Simulation summary

GGA-PBEsol predicts that CaGeP2O8 (space group C2/m) has a volume of 11.6 Å³ per atom. When CaGeP2O8 (C2/c) is measured, the volume is 11.48 Å³/atom (293 K, diffraction).

r²SCAN gives NbRu7 (space group Cmm2) a volume of 14.0 Å³ per atom.

GGA-PBEsol gives BaMgB2O5 (space group C2) (-0.5% equibiaxial strain in (100)) a volume of 12.9 Å³ per atom.

optB88-vdW gives ZrMoN (space group P4/nmm) (at 8 GPa) a volume of 13.2 Å³ per atom.

GGA-PBEsol gives YAgAs (space group P63/mmc) a volume of 20.4 Å³ per atom.

r²SCAN gives Ta2AuAl (space group Cmm2) a volume of 17.0 Å³ per atom.

PET-OMat-S (machine-learned potential) predicts that WC (space group P21/m) has a volume of 11.7 Å³ per atom. As measured, WC (P-6m2) has a volume of 10.38 Å³/atom (300 K, diffraction).

MACE-MPA-0 (machine-learned potential) gives BaPt3 (space group R-3m) (-4.5% uniaxial strain along [11-20]) a volume of 24.5 Å³ per atom.

SG4 gives Ti3NbCo4Ni2Al2 (space group Cm) a volume of 12.7 Å³ per atom.

r2SCAN+D3(BJ) gives Hf3TiN4Br4 (space group Pm) a volume of 17.8 Å³ per atom.

rVV10 predicts that Zr2HfNbSe8 (space group C2/m) (+1% equibiaxial strain in (100)) has a volume of 25.3 Å³ per atom.

HSE predicts that Ba3Hf3Sb2P4 (space group P-1) has a volume of 27.0 Å³ per atom.

r²SCAN predicts that VP4 (space group C2/c) (-2.4% equibiaxial strain in (100)) has a volume of 15.2 Å³ per atom.

r²SCAN gives Cs2GeCl4Br2 (space group I4/mmm) a volume of 32.3 Å³ per atom.

GGA-PBEsol gives TaRhPt (space group P63/mmc) a volume of 15.3 Å³ per atom.

PBEsol+SOC gives OsPdBi (space group F-43m) a volume of 19.9 Å³ per atom.

WC predicts that CsPb2F5 (space group I4/mmm) (-1.6% strain applied along the [100] axis) has a volume of 18.9 Å³ per atom.

SevenNet-0 (machine-learned potential) gives Sr4Zr3PbO12 (space group P-1) a volume of 14.5 Å³ per atom.

LDA gives AlBN2 (space group Pm) (+1.5% equibiaxial strain in (100)) a volume of 9.4 Å³ per atom.

HSE predicts that Ta4Cu2Ni (space group Cmmm) has a volume of 15.1 Å³ per atom.

WC predicts that TiMoInC (space group P63mc) has a volume of 14.4 Å³ per atom.

GGA-PBEsol predicts that LiLaTe2 (space group R-3m) has a volume of 30.3 Å³ per atom.

GGA-PBEsol gives Ba3As2P4N8O6 (space group P-1) (-1.2% strain applied along the [001] axis) a volume of 13.5 Å³ per atom.

vdW-DF3-opt1 predicts that LiScIrAs (space group F-43m) has a volume of 14.8 Å³ per atom.

r²SCAN gives K4H2ClBr (space group P2/m) (at a pressure of 6 GPa) a volume of 22.2 Å³ per atom.

PET-OMat-S (machine-learned potential) predicts that Rb2SiCl6 (space group Fm-3m) has a volume of 29.0 Å³ per atom.

vdW-DF-cx gives Na2LiSb (space group F-43m) a volume of 23.5 Å³ per atom.

HSE gives ordered InP0.5Sb0.5 (space group C2/m) a volume of 24.2 Å³ per atom.

r2SCAN0 predicts that Ba4BiTeSBr (space group I-4m2) has a volume of 40.6 Å³ per atom.

GGA-PBEsol predicts that Y2LaCu (space group P4mm) has a volume of 26.9 Å³ per atom.

GGA-PBEsol gives ZrGeO4 (space group Cmmm) (-0.8% equibiaxial strain in (010)) a volume of 11.0 Å³ per atom. Experimentally, unstrained ZrGeO4 (I41/a) has a volume of 10.41 Å³/atom (diffraction).

revTPSS gives FeSb2 (space group Pnnm) a volume of 19.2 Å³ per atom. Measurements on it find a volume of 20.32 Å³/atom (diffraction).